At the GGA-PBE level, B1 Ir1 Pr1 Pt1 in No. 153 (without spin polarization) shows a bulk modulus of 155 GPa.

At the r²SCAN+U+rVV10 level, Co2 F1 Fe1 O3 in No. 12 shows a largest local moment of 4.00 μ_B, a volume magnetization μ_0M of 0.76 T and an E(lowest non-FM order) − E(FM) of -70 meV per magnetic atom.

According to r²SCAN, orthorhombic LaInO₃ has a high-frequency dielectric constant ε_∞ (r2SCAN) of 4.48.

According to r²SCAN, Cl2 Pb1 in No. 225 has a calculated density of 5.37 g/cm³, a formation energy ΔE_cp relative to the most competing phases of 19 meV/atom and an E_coh per atom of 3.18 eV per atom. Experimentally, Cl2 Pb1 (Pnma) has a density of 5.85 g/cm³ (293 K) and a cohesive energy of 797.8 kJ/mol (298.15 K, atomisation enthalpy at 298 K).

According to diffusion Monte Carlo on cohesion (with LDA's fixed nodes, against r²SCAN), orthorhombic LaYO₃ has a ΔE_coh (DMC − DFT) of 0.10 eV per atom.

According to r²SCAN+U, Cs1 F6 Fe1 Mg1 in No. 74 has a largest local moment of 4.08 μ_B, a volume magnetization μ_0M of 0.00 T and an E(lowest non-FM order) − E(FM) of -32.1 meV per magnetic atom.

According to r²SCAN, C14 FeBe₂ in No. 194 (without spin polarization) has a volume of 8 Å³/atom. As measured, FeBe2 (P63/mmc) has a volume of 8.84 Å³/atom (diffraction).

According to r²SCAN+U, K2WBr6 in I4/m has a magnetization M of 0.0 μB per atom.

According to r²SCAN, Ag1 Nb1 O3 in No. 146 (without spin polarization) has a calculated density of 6.73 g/cm³ and an E_coh per atom of 5.64 eV per atom. When Ag1 Nb1 O3 (phase not stated) is measured, the density is 6.8 g/cm³ (theoretical (X-ray) density).

At the r²SCAN+rVV10 level, O2 Tc1 in No. 14 shows a magnetization M of 0.0 μB per atom.

According to r²SCAN, Cr1 H4 V1 in No. 166 has a largest local moment of 2.46 μ_B, a volume magnetization μ_0M of 0.00 T, an abs(P(E_F)) of 0.0 % and an E(lowest non-FM order) − E(FM) of -86 meV per magnetic atom.

According to r²SCAN, Ca1 K2 O4 Si1 in No. 82 has a calculated density of 2.65 g/cm³, a formation energy ΔE_cp relative to the most competing phases of 43 meV/atom and an E_coh per atom of 5.15 eV per atom.

At the r²SCAN+D4 level, Cl3 Nb1 O1 in No. 102 shows a volume of 24 Å³/atom. Experimentally, Cl3 Nb1 O1 (P-421m) has a volume of 23.43 Å³/atom (diffraction).

At the r²SCAN level, YMn4Al8 in I4/mmm shows an enthalpy of formation of -0.4 eV per atom.

According to GGA-PBE, quadruple perovskite CaCu₃Mn₄O₁₂ in No. 204 has a largest local moment of 2.26 μ_B, a volume magnetization μ_0M of 0.55 T and an E(lowest non-FM order) − E(FM) of 23 meV per magnetic atom.

According to r²SCAN+U, KTi(SO₄)₂·H₂O in No. 11 has a computed E_g^dir of 2.20 eV.

At the r²SCAN level, Ba2 Mn1 Na5 Si2 in No. 38 shows a largest local moment of 3.84 μ_B, a volume magnetization μ_0M of 0.00 T, an abs(P(E_F)) of 2 % and an E(lowest non-FM order) − E(FM) of -208 meV per magnetic atom.

At the r²SCAN level, Ba2Zr5O9 in P4/mmm shows an enthalpy of formation of -3.2 eV per atom.

According to r²SCAN+rVV10, Cs6 Na1 Po1 Sb1 in No. 174 has a magnetization M of 0.0 μB per atom.

At the r²SCAN level, LuIr2In in Fm-3m shows a volume of 18 Å³/atom.

At the r²SCAN+U level, F6 Ni1 Pb1 Pd1 in No. 4 shows a largest local moment of 1.72 μ_B, a volume magnetization μ_0M of 0.00 T and an E(lowest non-FM order) − E(FM) of -116.5 meV per magnetic atom.

According to r²SCAN+D4, Cl8 I1 Sb1 in No. 8 has a magnetization M of 0.0 μB per atom.

At the r²SCAN level, ZrPO4 in I41/amd shows a calculated density of 4.50 g/cm³, a formation energy ΔE_cp relative to the most competing phases of 254 meV/atom and an E_coh per atom of 6.20 eV per atom.

According to r²SCAN, B1 Fe3 in No. 63 has a largest local moment of 2.73 μ_B, a volume magnetization μ_0M of 2.13 T, an abs(P(E_F)) of 15 % and an E(lowest non-FM order) − E(FM) of 131 meV per magnetic atom. In experiments on B1 Fe3 (tetragonal, I-4), the saturation magnetisation is 1.61 T (298 K).